First-principles data

Task: estimate the LDA result for ordered Cs0.75Rb1.25O (Cm).
Answer: harmonic mean of the directional hole effective masses 2.049 m₀

Task: estimate the r2SCAN result for the neutral zirconium vacancy (VZr) in ZrLi2TeO6 (R3) (40-atom host supercell).
Answer: total spin moment ms of the cell 4 μB and largest single-site spin moment (m_max) 0.682 μB

Q: What does LDA give for a Cs3BrI2(110) slab (P4/mmm) (9.4 Å slab)?
A: The ionization energy is 5.2 eV.

Q: What does PET-OMAD-S+D3(BJ) (machine-learned potential) give for a neutral Al vacancy (site 1 of 3) in Ga2Al3Sb5 (Cm) (30-atom cell, from the pure elements)?
A: The formation energy is 2.2 eV.

Task: estimate the PBEsol result for a (001)-oriented film of MoSi2 (≈8 Å thick, Si → As substitution at the outermost Si sites).
Answer: near-Fermi-level density of states (DOS, window half-width ≈ 0.2 eV) 0.684 states/eV per atom

Task: estimate the PBE+D3 result for the (100) surface of SnO2 (I4/m) (5.4 Å film).
Answer: ionization energy 7.2 eV
Experiment gives SnO2 (P42/mnm) an ionisation energy of 7.9 eV (valence band maximum relative to vacuum).

Q: What does PBE give for SnGe2CSi8 (P1) (remark: doubtful: it includes the strain energy of another functional's geometry)?
A: The ΔHf is 0.2 eV atom⁻¹.

Task: estimate the HSE06 result for the neutral indium vacancy (VIn) in ordered Sc0.75In0.25N (I4/mmm) (32-atom host supercell) (remark: doubtful: the moment doesn't fit the electron count, so bands are partly filled on this k-mesh).
Answer: calculated widest band gap in the vicinity of the Fermi level 0.523 eV, calculated highest occupied to lowest unoccupied eigenvalue gap 0.000 eV, total spin moment ms of the cell 0.750 μB and largest single-site spin moment (m_max) 0.161 μB

Q: What does LDA give for a TaAs(100) slab (I41md) (5.1 Å slab)?
A: The average nearest-neighbor distance ⟨dNN⟩ is 2.540 Å, the geometric slab thickness excluding atomic radii is 3.736 Å and the minimum distance between any two atoms is 2.428 Å.

Q: What does PBE give for Al6Co7Ti (P4/mmm)?
A: The near-Fermi-level density of states (DOS, window half-width ≈ 0.4 eV) is 0.536 states/eV per atom, the DOS spin polarization near EF is 3.93 % and the largest single-site spin moment (m_max) is 0.165 μB.

Task: estimate the PET-OMAD-S (machine-learned potential) result for a cubic PdSe2(001) slab (6.3 Å slab).
Answer: γ_surf 0.3 J m-2

Task: estimate the PBE result for SrBaH3NO6 (P-6).
Answer: highest Γ-point phonon frequency of the simulation cell 3699 cm^-1

Q: What does PW91 give for a φ-In2Ag(101) slab (I4/mcm) (6.7 Å slab)?
A: The electron work function is 4.0 eV.

Task: estimate the PBEsol result for a 2D form of GaIn2Sb3Te9 (remark: doubtful).
Answer: conduction band minimum below the vacuum level 5.0 eV

Task: estimate the LDA result for a HgGa(001) slab (P213) (11.4 Å slab).
Answer: electron work function 4.5 eV

Task: estimate the PBE result for an ordered MgS0.6Se0.4(010) slab (Cm) (4.1 Å slab).
Answer: ionization energy 6.6 eV

Task: estimate the MACE-MPA-0+D3(BJ) (machine-learned potential) result for a neutral Hf interstitial in 1T-HfS2 (P-3m1) (under -3% of biaxial strain in the (0001) plane, 27-atom cell, Hf-rich).
Answer: formation energy -2.1 eV

Q: What does PBEsol give for YNbPd (I4mm)?
A: The V/N is 20 Å3/atom.

Task: estimate the PBE result for zinc-site gallium (GaZn) in ZnGePAs (R3m) (substituted fraction x = 1/7).
Answer: near-Fermi-level density of states (DOS, window half-width ≈ 0.4 eV) 0.237 states/eV per atom

Task: estimate the MACE-MPA-0 (machine-learned potential) result for the (010) surface of Mo2C (Pbcn) (12.0 Å film).
Answer: γ_surf 2.9 J m-2

Task: estimate the r2SCAN result for SnPbSTe (R3m).
Answer: a 4.363 Å and unit-cell parameter c 21.65 Å

Q: What does LDA give for YSc2In3AlGaN8 (Cm) (remark: doubtful: the cell and its end members may not have kept one structure)?
A: The Y3In3AlGaN8–Sc3In3AlGaN8 mixing energy (Cm endmembers as reference) is 19.74 meV per atom.

Task: estimate the r2SCAN result for In5Ag4Au2Sn (Cm) (remark: doubtful: the cell and its end members may not have kept one structure).
Answer: Au3Ag4In5–Sn3Ag4In5 mixing energy (Cm endmembers as reference) 31.83 meV per atom

Q: What does r2SCAN give for neutral hydrogen at an interstitial site (H_i) in spinel In2MgO4 (Fd-3m) (28-atom host supercell)?
A: The calculated widest band gap in the vicinity of the Fermi level is 2.318 eV and the calculated highest occupied to lowest unoccupied eigenvalue gap is 0.000 eV.

Q: What does PBEsol give for TiCa2GeN4 (I-4)?
A: The theoretical density is 3.884 g/cm^3, the average nearest-neighbor distance ⟨dNN⟩ is 2.011 Å, the a is 5.378 Å, the unit-cell parameter c is 7.588 Å, the mean nearest-neighbour (NN) distance of germanium for a coordination number of 4 is 1.874 Å and the mean nearest-neighbour (NN) distance of titanium for a coordination number of 4 is 1.916 Å.

Task: estimate the PBE result for MgLiNaC2O6 (R3).
Answer: Hill shear modulus 30.08 GPa, E_VRH 75.07 GPa, highest Γ-point phonon frequency of the simulation cell 1414 cm^-1, Poisson's ratio (Voigt–Reuss–Hill average) 0.248, longitudinal sound speed in the polycrystalline material 6.028 km/s and vt (polycrystal) 3.491 km/s

Task: estimate the PBEsol result for arsenopyrite FeAsS.
Answer: V/N 14 Å3/atom
As measured, it has a volume of 14.62 Å³/atom (diffraction).

Task: estimate the SevenNet-0 (machine-learned potential) result for FeVB2 (Amm2) (remark: doubtful: it relaxed to a cell whose proportions differ from the given one's by over 8%).
Answer: Hill shear modulus 57.95 GPa, E_VRH 161.2 GPa, Poisson's ratio (Voigt–Reuss–Hill average) 0.391, longitudinal sound speed in the polycrystalline material 7.229 km/s, vt (polycrystal) 3.060 km/s and elastic Debye temperature θD 502.5 K

Task: estimate the PBEsol result for the neutral nitrogen vacancy (VN) (site 1 of 3) in Hf4N3 (R3m) (28-atom host supercell).
Answer: near-Fermi-level density of states (DOS, window half-width ≈ 0.4 eV) 0.447 states/eV per atom

Q: What does r2SCAN give for Al6As4SbP (Cm) (remark: doubtful: it includes the strain energy of another functional's geometry)?
A: The Al3As2Sb–Al3As2P mixing energy (Imm2 endmembers as reference) is 10.01 meV per atom.

Task: estimate the PBEsol result for ordered In0.8Al0.2As0.4P0.4Sb0.2 (C2).
Answer: electron effective mass 0.03 m₀

Q: What does r2SCAN give for an ordered PbS0.5Se0.5(11-20) slab (R-3m) (8.5 Å slab)?
A: The ionization energy is 4.8 eV.